Calculated properties

Within optPBE-vdW, Mg3ZnS4 (magnesium zinc sulfide) (R-3m, rhombohedral) is found to have a calculated electronic band gap of 1.72 eV.
Within EV93, Li4AuCl3 (Pm-3m) is found to have a relative permittivity εr (electronic contribution, averaged over directions) of 3.729, a long-wavelength refractive index n∞ averaged over polarisation directions of 1.931 and an optical birefringence (extraordinary minus ordinary) of 0.000.
Within LAK, SnHfO3 (tin hafnium oxide) (R3m, rhombohedral) ((0001) biaxial strain, ε = -1.5%) is found to have a mean atomic volume of 14.4 Å3/atom.
NdInOSe2 (P4/nmm, tetragonal) (under 4.5 GPa) was studied in DFT-PBEsol, where its electronic density of states near the Fermi level (within about 0.2 eV) equals 1.247 states/eV per atom, its degree of spin polarisation around EF equals 92.62 % and its maximum spin magnetic moment on a single atom equals 2.786 Bohr magnetons.
Within DFT-r2SCAN, intermetallic SrCaPt3Cu (R3m, rhombohedral) is found to have a density ρ of 11.46 g/cm^3, a nearest-neighbor distance averaged over all atoms of 2.794 Å, an average distance d_avg from Ca to the 16 nearest atoms of 3.214 Å and an average distance d_avg from Sr to the 16 nearest atoms of 3.215 Å.
Within DFT (LDA), sodium tin tribromide (Cmc21, orthorhombic) is found to have a reciprocal of the direction-averaged inverse hole effective mass of 1.185 m0.
Mg2Cd2SeTe3 (Fmm2, orthorhombic) was studied in evGW0@r2SCAN, where its calculated lowest direct band-gap energy E_dir equals 2.656 eV.
Within PET-MAD-S 1.6 (machine-learned potential), NaBiSSe (R3m, rhombohedral) is found to have a mean atomic volume of 25.5 Å3/atom.
Within DFT-r2SCAN, Sn2Te5 (tin telluride) (C2/m, monoclinic) is found to have an E_f of -0.10 eV/atom.
intermetallic HfPdCuIn (F-43m, cubic) ((110) biaxial strain, ε = +4.5%) was studied in DFT-HSE06, where its frequency of the lowest Γ-point optical mode (negative values denote imaginary frequencies) equals 70.14 cm^-1.
Within DFT-PBEsol, chalcopyrite cadmium tin diarsenide (+1% [110] uniaxial strain) (remark: without LO-TO splitting) is found to have a maximum zone-center phonon frequency (no LO-TO splitting) of 222 cm^-1.
InAlPSb (R3m, rhombohedral) was studied in MN15-L (remark: doubtful: the gap is so narrow that the bands may be crossed or inverted), where its calculated lowest direct band-gap energy E_dir equals 0.224 eV.
AlIn2BNP3 (Cm, monoclinic) was studied in DFT-PBEsol, where its E_f equals -0.15 eV/atom.
Within vdW-DF2, Hf2SnSSe5 (Cm, monoclinic) is found to have an incompressibility of 25 GPa.
Within MACE-MPA-0 (machine-learned potential), RbCl2 (I4/mmm) is found to have a frequency of the lowest Γ-point optical mode (negative values denote imaginary frequencies) of 36.63 cm^-1.
spinel trisilicon tetranitride ([001], [110] shear strain component = +1.8%) was studied in GFN1-xTB (tight binding), where its calculated lowest direct band-gap energy E_dir equals 4.314 eV. When unstrained Si3N4 (γ, spinel, Fd-3m) is measured, the band gap is 5.05 eV.
Within SevenNet-l3i5 (machine-learned potential), Ti2WNi (P4/mmm) (remark: without LO-TO splitting) is found to have a maximum zone-center phonon frequency (no LO-TO splitting) of 245 cm^-1.
Within DFT-HSE06, RbLiTeCl6 (P312, trigonal) is found to have an E_f of -1.23 eV/atom.
Sc4Au6LiCu (I4mm) was studied in SevenNet-0 (machine-learned potential), where its Hill shear modulus equals 23.54 GPa, its Hill-averaged Young's modulus equals 65.70 GPa, its elastic constant C11 equals 139.3 GPa, its elastic constant C12 equals 74.26 GPa, its elastic constant C13 equals 94.44 GPa and its elastic constant C33 equals 143.7 GPa.
K2SrSnTe4 (potassium strontium tin telluride) (I-42m, tetragonal) was studied in DFT-PBEsol, where its mean atomic volume equals 35.0 Å3/atom.
intermetallic CoIrAg (I4mm, tetragonal) was studied in DFT-PBEsol, where its elastic constant C12 equals 86.16 GPa, its elastic constant C13 equals 159.7 GPa, its elastic constant C33 equals 252.6 GPa, its elastic constant C44 equals 98.95 GPa, its maximum spin magnetic moment on a single atom equals 1.422 Bohr magnetons and its Hill-averaged Poisson ratio equals 0.307.
HgZnSSe (R3m, rhombohedral) ((0001) biaxial strain, ε∥ = -1.5%, ε⊥ = 0) was studied in PET-OMAD-S (machine-learned potential), where its frequency of the lowest Γ-point optical mode (negative values denote imaginary frequencies) equals 20.04 cm^-1.
Within SevenNet-l3i5 (machine-learned potential), Ba2RuAlO6 (Fm-3m) (+4.5% shear strain between [110] and [001]) (remark: not the ground state; without LO-TO splitting) is found to have a maximum zone-center phonon frequency (no LO-TO splitting) of 681 cm^-1.
Within TASK, Zn8SeTe7 (P-4m2, tetragonal) is found to have a conduction-band effective mass of 0.15 m0.
Within PBEsol+D3(BJ), Li2MgCl4 (lithium magnesium chloride) (Cmmm, orthorhombic) is found to have a conduction-band effective mass of 0.40 m0.
post-perovskite magnesium metagermanate (Cmcm, orthorhombic) (+1.5% [010] uniaxial strain) was studied in DFT-PBEsol, where its static dielectric constant equals 22.2. Measurements on unstrained MgGeO3 (Pbca) find a static permittivity of 6.8 (polycrystal, microwave dielectric measurement).
MoVSe2Te2 (P3m1, trigonal) was studied in r2SCAN+rVV10, where its mean atomic volume equals 23.1 Å3/atom.
Within optB86b-vdW, intermetallic Cd5Zn (P-6m2, hexagonal) (in the Mg5Zn lattice) is found to have a calculated electronic band gap of 0.00 eV.
Within DFT-r2SCAN, Cs2NaInBr2Cl4 (I4/mmm, tetragonal) is found to have a mean atomic volume of 31.4 Å3/atom.
K2HSBr (P21/m, monoclinic) was studied in DFT-r2SCAN (remark: without LO-TO splitting), where its maximum zone-center phonon frequency (no LO-TO splitting) equals 2660 cm^-1.
Mg2AuCu3 (R-3m) was studied in SevenNet-0 (machine-learned potential), where its E_f equals -0.25 eV/atom.
BaPbSe2 (P63/mmc) was studied in SG4, where its elastic constant C33 equals 80.63 GPa, its elastic constant C44 equals 32.96 GPa, its Hill-averaged Poisson ratio equals 0.290, its speed of sound (longitudinal, polycrystalline) equals 3.359 km/s, its speed of sound (shear waves, polycrystal) equals 1.826 km/s and its Debye temperature from elastic wave velocities equals 192.3 K.